{"formula": "trigonal Nb5Ta3C8", "sg": "P3m1, #156", "case": "fixed Ta3Nb5N8 cell", "xc": "PBEsol", "DOS within ~0.4 eV of E_F [states/eV per atom]": 0.687}
{"formula": "8H-SiC", "sg": "P63mc", "case": "-1% uniaxial strain along [1-100]", "xc": "PBE", "E(ε) − E(0) [meV atom⁻¹]": 1.535, "uniaxial tensile stress (negative in compression) [GPa]": -4.625}
{"formula": "CuPt-ordered AlInP2", "sg": "R3m, #160", "case": "+2.25% uniaxial strain parallel to [11-20]", "xc": "rev-vdW-DF2", "E(ε) − E(0) [meV atom⁻¹]": 3.533, "uniaxial tensile stress (negative in compression) [GPa]": 2.143}
{"formula": "K3Cl2I", "sg": "P-6m2", "case": "at 4 GPa", "xc": "SevenNet-l3i5+D3(BJ) (machine-learned potential)", "volume per atom [A^3/atom]": 29}
{"formula": "zincblende AlAs", "sg": "F-43m, #216", "xc": "RPBE", "hole conductivity effective mass (directional harmonic mean) [m_0]": 0.220}
{"formula": "cubic InCu3", "sg": "Pm-3m, #221", "xc": "PBE", "volume per atom [A^3/atom]": 14}
{"formula": "cubic In3Y", "sg": "Pm-3m, #221", "case": "fixed YTl3 cell", "xc": "LDA", "Hill-averaged Poisson ratio": 0.290, "polycrystalline longitudinal sound velocity [km/s]": 3.330, "transverse sound velocity v_t of the polycrystalline aggregate [km/s]": 1.810, "elastic-constant Debye temperature T_D [K]": 206.5}
{"formula": "Ga3Li", "sg": "Pm-3m", "case": "-2.4% biaxial strain in the (111) plane", "xc": "PBEsol", "lowest zone-center optical phonon frequency (negative if imaginary) [cm-1]": 97.50}
{"formula": "orthorhombic WTiO5", "sg": "Amm2, #38", "case": "-1.2% biaxial strain parallel to (001)", "xc": "PET-OMat-S (machine-learned potential)", "E(ε) − E(0) [meV atom⁻¹]": 6.356, "mean in-plane stress σ_∥ (positive = tensile) [GPa]": -6.425}
{"formula": "orthorhombic SnGe2SiO8", "sg": "Cmm2, #35", "case": "+1% biaxial strain parallel to (001)", "xc": "HSE06@PBE", "computed direct gap E_g,dir [eV]": 3.103}
{"formula": "Au2Si", "sg": "P63/mmc", "xc": "LDA", "remark": "doubtful: it includes the strain energy of another functional's geometry", "ΔH_f [eV atom⁻¹]": 0.2}
{"formula": "MoSnS2Se2", "case": "sheet, on the lattice of ZrSnS2Se2", "xc": "PBEsol", "remark": "doubtful", "DOS within ~0.2 eV of E_F [states/eV per atom]": 0.412}
{"formula": "ScNi5", "sg": "P6/mmm", "xc": "LDA", "DOS within ~0.2 eV of E_F [states/eV per atom]": 1.308, "largest single-site spin moment (m_max) [μ_B]": 0.001}
{"formula": "PtReS4", "sg": "P2/m", "case": "at 4 GPa", "xc": "r2SCAN+rVV10", "DOS within ~0.2 eV of E_F [states/eV per atom]": 0.489}
{"formula": "rhombohedral CdCs4AsP", "sg": "R3m, #160", "xc": "PBEsol", "lowest zone-center optical phonon frequency (negative if imaginary) [cm-1]": 28.20}
{"formula": "HfTe2", "sg": "P-3m1", "xc": "LDA", "DOS within ~0.2 eV of E_F [states/eV per atom]": 0.310, "⟨v_F⟩ [10⁵ m/s]": 5.235}
{"formula": "orthorhombic AlGaAsSb", "sg": "Pmm2, #25", "case": "-1% biaxial strain parallel to (001)", "xc": "PBE", "lowest zone-center optical phonon frequency (negative if imaginary) [cm-1]": 64.73}
{"formula": "rhombohedral Al2In3P2As3", "sg": "R3m, #160", "xc": "GFN1-xTB (tight binding)", "remark": "without LO-TO splitting", "highest phonon wavenumber at q = 0 (without LO–TO splitting) [cm-1]": 394}
{"formula": "fcc Au", "xc": "LDA", "DOS within ~0.2 eV of E_F [states/eV per atom]": 0.292, "⟨v_F⟩ [10⁵ m/s]": 13.13}
{"formula": "Ga5As3Sb2", "sg": "R3m", "case": "+1% biaxial strain in the (0001) plane, other dimensions held", "xc": "PBE", "E(ε) − E(0) [meV atom⁻¹]": 1.851, "mean in-plane stress σ_∥ (positive = tensile) [GPa]": 1.230}
{"formula": "SrMgSe2", "sg": "R-3m", "xc": "GW (G0W0@PBE)", "computed E_g [eV]": 3.5}
{"formula": "alpha-CaF2", "case": "-1% biaxial strain parallel to (001)", "xc": "HSE06@PBE", "computed direct gap E_g,dir [eV]": 9.537, "measured": "unstrained CaF2 (fluorite, Fm-3m): smallest direct gap 11.7 eV (single crystal, Γ15-Γ1 interband transition, above exciton peak, reflection spectra)"}
{"formula": "monoclinic NbAlO4", "case": "fixed GaNbO4 cell", "xc": "LDA", "remark": "doubtful", "CBM effective mass [m_0]": 1.40}
{"formula": "monoclinic La3Cs3Si2Br4", "sg": "Cc, #9", "xc": "LDA", "hole conductivity effective mass (directional harmonic mean) [m_0]": 1.600}
{"formula": "trigonal NbTaSSe3", "sg": "P3m1, #156", "case": "+3% biaxial strain parallel to (0001)", "xc": "PBE+D3(BJ)", "volume per atom [A^3/atom]": 21}
{"formula": "calcite CaCO3", "xc": "PBEsol", "volume per atom [A^3/atom]": 12, "measured": "volume 12.27 Å³/atom (diffraction)"}
{"formula": "SiO2", "sg": "C2221", "case": "+2% biaxial strain in the (001) plane", "xc": "r2SCAN", "remark": "doubtful", "c-axis lattice parameter [Å]": 8.223, "strain component in the direction normal to (001) [%]": 0.241, "measured": "SiO2 (C2221): a = 5.034, b = 8.755, c = 8.212 Å (diffraction, on the paper's own axes)"}
{"formula": "PtHfS2Se2", "case": "two-dimensional (2D) nanosheet", "xc": "r2SCAN", "mean nearest-neighbour distance [Å]": 2.466, "thickness t measured between outermost atomic centres [Å]": 3.126, "cell length a [Å]": 3.656, "cell length b [Å]": 6.089, "avg. NN distance at the Hf site (6 neighbors) [Å]": 2.603}
{"formula": "Sc3AlO6", "sg": "R3", "xc": "PBE", "volume per atom [A^3/atom]": 11}
{"formula": "tetragonal PdCoLaSi2", "sg": "I-4m2, #119", "xc": "PBE", "magnetic moment per atom [μB per atom]": 0.2}
{"formula": "HfZr3O8", "sg": "Amm2", "case": "+1.5% biaxial strain in the (001) plane", "xc": "LDA", "remark": "doubtful: it includes the strain energy of another functional's geometry", "E(ε) − E(0) [meV atom⁻¹]": 31.92}
{"formula": "trigonal NiCoPBr", "sg": "P3m1, #156", "xc": "PBE", "cell length a [Å]": 3.391, "c-axis lattice parameter [Å]": 7.204, "volumetric mass density [g cm⁻³]": 5.289, "mean nearest-neighbour distance [Å]": 2.244}